| compound | space group | theory | remark | result | experimental value |
|---|---|---|---|---|---|
| Hg2SnSe4 | I-4 | r²SCAN+rVV10 | - | average volume per atom 28.2 Å³/atom | volume = 27.55 Å³/atom (diffraction) |
| Sr6Ca2As2Te5 | R-3m | r²SCAN+rVV10 | - | net spin moment 0.00 μB/atom | - |
| Hf4Zr3SbO16 | P1 | DFT (r2SCAN) | - | mass density 8.13 g/cm3; energy relative to the most stable decomposition products 63 meV/atom; energy of cohesion 7.20 eV/atom; electronic DOS g(EF) 0.00 per eV per atom | - |
| (221) B2 RhAl surface | Pm-3m | DFT (r2SCAN) | - | surface formation energy 2.34 J m-2 | - |
| rhombohedral CuAsF6 | R-3 | DFT (r2SCAN) | - | mass density 4.04 g/cm3; energy of cohesion 3.48 eV/atom; electronic DOS g(EF) 0.07 per eV per atom | - |
| rhombohedral LiMg7Ti8O24 | R3 | r²SCAN+U | - | mass density 3.81 g/cm3; energy relative to the most stable decomposition products 38 meV/atom; electronic DOS g(EF) 0.36 per eV per atom | - |
| monoclinic SrHfGeO5 | C2/c | DFT (r2SCAN) | - | bulk modulus 112 GPa | - |
| monoclinic CuGaOS | P21/c | hybrid DFT (HSE06) | - | average volume per atom 17.2 Å³/atom | - |
| tetragonal Y3Si6N11 | P4bm | DFT (r2SCAN) | - | bulk modulus 153 GPa | - |
| foordite (SnNb2O6) | - | r²SCAN+rVV10 | - | shear modulus G 61 GPa; E 156 GPa | - |
| vaterite-type LuBO3 | C2/c | DFT (r2SCAN) | - | net spin moment 0.00 μB/atom | - |
| trigonal V4Cr2Tc3 | P-3m1 | DFT (r2SCAN) | - | ΔEf -0.28 eV/atom | - |
| (0001) rhombohedral PtSb2(PO4)2(P2O7)2 surface | R-3 | r²SCAN+rVV10 | - | ionisation energy I at the semilocal level 10.28 eV; semilocal electron affinity χ = E_vac − EC 8.93 eV | - |
| AgCu2TaTe4 | P-42m | r²SCAN+rVV10 | - | mass density 6.96 g/cm3; energy relative to the most stable decomposition products -6 meV/atom; energy of cohesion 4.00 eV/atom | - |
| hexagonal Ca2Sm3Pt3 | P63/mcm | DFT (r2SCAN) | 4f moments left out | net spin moment 0.00 μB/atom | - |
| trigonal In2Hf4N3 | P-3m1 | a learned potential, on slabs that it relaxed and DFT didn't | - | area-weighted surface energy of the Wulff shape (MLIP-relaxed slabs, no DFT relaxation) 1.25 J m-2; surface area share of the dominant form in the equilibrium morphology (slabs relaxed by ML potential, not DFT) 53 %; flatness of the Wulff construction from slabs optimized with a machine-learned interatomic potential and not with DFT 1.92; equilibrium morphology elongation (slabs optimised with an ML potential, not with DFT) 1; sphericity of the equilibrium crystal shape from slabs relaxed with a machine-learning potential rather than DFT 0.81 | - |